Computed values

| compound | space group | method | remark | E_f [eV atom⁻¹] | observed |
|---|---|---|---|---|---|
| Cu1 Pd2 Ti1 | I4/mmm | r²SCAN | - | -0.54 | - |
| Al3 Pt1 Si2 Zr3 | P-62m | optB86b-vdW | - | -0.81 | - |
| Pb6SnSe7 | R-3m | SOGGA11 | doubtful: it includes the strain energy of another functional's geometry | -0.49 | - |
| AgTlTe | P-6m2 | MACE-MPA-0 (machine-learned potential) | - | -0.23 | AgTlTe (Pnma): formation enthalpy -64 kJ/mol, or -0.22 eV per atom (at 298 K, by electromotive force measurements) |
| Cl6 Pb2 V1 | C2/m | r²SCAN | doubtful: it includes the strain energy of another functional's geometry | -1.45 | - |
| Al5 Mo1 | P-62m | MACE-MPA-0 (machine-learned potential) | - | -0.16 | - |
| S2 Sc1 Zn1 | R-3m | GGA-PBEsol | - | -1.22 | - |
| Ag5AuCu2 | I4/mmm | r²SCAN | - | 0.05 | - |
| Ni1 Si4 Ti1 | R-3m | GGA-PBEsol | - | -0.43 | - |
| Ba3 O2 P2 S6 | P-3m1 | r2SCAN+rVV10 | - | -1.95 | - |
| BeCuAs | R-3m | PET-OMAD-S (machine-learned potential) | - | 0.02 | - |
| Ca2Pd3Si | R-3m | HSE | - | -0.91 | - |
| BaLuPd2Ga2 | P-3m1 | PET-MAD-S 1.6 (machine-learned potential) | - | -0.82 | - |
| scheelite-type CaMoO4 | - | GGA-PBEsol | - | -2.59 | formation enthalpy -1541.4 kJ/mol (single crystal, 298 K) |
| Rh1 V4 | I4/m | HSE | - | -0.37 | - |
| Al2 Ca3 Te6 | R3 | GGA-PBEsol | - | -0.85 | - |
| Ga1 Pd7 | Fm-3m | HSE | - | -0.33 | - |
| La1 Si2 | P63mc | r²SCAN | - | -0.52 | La1 Si2 (I41/amd): formation enthalpy -44.4 kcal/mol (298 K) |
| Mo1 S3 Ta1 Te1 | P3m1 | HSE06+D3(BJ) | - | -0.89 | - |
| Au1 Mg1 Zn1 | Imma | rSCAN | doubtful: it includes the strain energy of another functional's geometry | -0.37 | - |
| Ba1 Nb2 O6 | P4/mmm | LAK | doubtful: it includes the strain energy of another functional's geometry | -3.00 | - |
| Cd1 Sc2 Se1 Te3 | P1 | r2SCAN+D3(BJ)-ATM+SOC | - | -1.05 | - |
| Ag1 Al2 Ru3 Ti2 | I-4m2 | r²SCAN | - | -0.64 | - |
| Br2 Cl4 Hf1 Rb2 | I4/mmm | GAM | - | -1.80 | - |